DFT results

Crystal	Space group	System	Method	Remark	Highest-frequency Γ mode without LO–TO splitting [1/cm]	experiment
GeHgTe₂	R3̄m, no. 166	-	PBE	without LO-TO splitting	138	-
NaCuS	P4/nmm	+3% biaxial strain in the (001) plane	LDA	without LO-TO splitting	279	-
CsCl-type LiAu	Pm3̄m, no. 221	-	LAK	doubtful; without LO-TO splitting	257	-
ordered Cd₀.₂₅Zn₀.₇₅Te	Cm, no. 8	at a pressure of 12 GPa	PBE	without LO-TO splitting	253	-
ZrHfO4	I-4m2	on the lattice of ZrTiO4	MACE-MPA-0+D3(BJ) (machine-learned potential)	without LO-TO splitting	682	-
HfTaC2	P4/mmm	-	r²SCAN	without LO-TO splitting	634	-
trigonal Te	P3221	-	PBE	without LO-TO splitting	130	highest zone-centre phonon = 141.2 cm⁻¹ (powder, Raman)
PbHgS₂	R3̄m, no. 166	-	MACE-MPA-0 (machine-learned potential)	without LO-TO splitting	221	-